Ca3PdIn3Sn2 [P-62m], (10-10) face, film 6.5 angstroms in thickness by SevenNet-l3i5 (machine-learned potential) → surface energy 0.53 J/m²
BiTeO3I [P21/c], tin on the bismuth site (Sn_Bi), substitution level 1/4 by r2SCAN+D3(BJ) → substitution energy 0.63 eV
ordered Mg0.5Zn0.5Te [Pna21], (010) face, film 4.4 angstroms in thickness by HISS → ionization potential 6.66 eV
Ga6P2As3Sb [Pmm2] by r2SCAN+SOC (remark: doubtful: it includes the strain energy of another functional's geometry) → energy of formation -0.42 eV per atom
chalcopyrite AgAlS2 [I-42d], Sn substituting for S, 12.5% Sn by HISS → computed widest gap near the Fermi level 1.572 eV, computed gap between filled and empty levels 1.572 eV [lab value: undoped AgAlS2 (I-42d): band gap 3.19 eV (single crystal, 300 K, thermoreflectance)]
ordered Cs0.5K1.5H2SSe [P1] by r²SCAN → energy of formation -0.86 eV per atom
La3Ag3Zn8 [C2/m], neutral vacancy on the silver sublattice (V_Ag) (next to 4 Ag and 4 Zn), 28-atom host supercell by r²SCAN → density of states within about 0.4 eV of the Fermi level 0.564 states/eV per atom
Pd2P [Fm-3m], (111) surface, 19.6 Å film by r²SCAN → surface energy 0.82 J/m²
ZnTe (zinc telluride), (110) face, film 12.8 angstroms in thickness by DFT-LDA → ionization potential 5.21 eV [lab value: ionisation energy 5.76 eV ((110) face)]
trigonal BaSi2 [P-3m1], Ta substituting for Ba, 1 in 9 by vdW-DF2 → substitution energy 3.00 eV
FePd8Cu2 [C2/m] by r2SCAN+rVV10 → density of states within about 0.4 eV of the Fermi level 0.807 states/eV per atom, spin polarisation near the Fermi level -29.35 %, largest spin moment on one atom 3.629 μB
PrCd2 [P6/mmm] by r²SCAN (remark: doubtful: it relaxed to a cell whose proportions differ from the given one's by over 8%) → density of states within about 0.2 eV of the Fermi level 1.300 states/eV per atom, mean Fermi velocity 2.242 10⁵ m/s, spin polarisation near the Fermi level 70.08 %, largest spin moment on one atom 2.275 μB
Ba2Sr8Mg [C2/m] by HSE → density of states within about 0.4 eV of the Fermi level 1.168 states/eV per atom
ordered NiRuCo2Si1.5Ge0.5 [Pm] by HSE → net moment 0.58 μB per atom
MnCo2 [Cmcm], (010) face, film 19.0 angstroms in thickness by r²SCAN (remark: doubtful) → work function 4.52 eV
ordered Al0.5In0.5Se [Cm] by r2SCAN+D3(BJ) → volume 27.0 Å³ per atom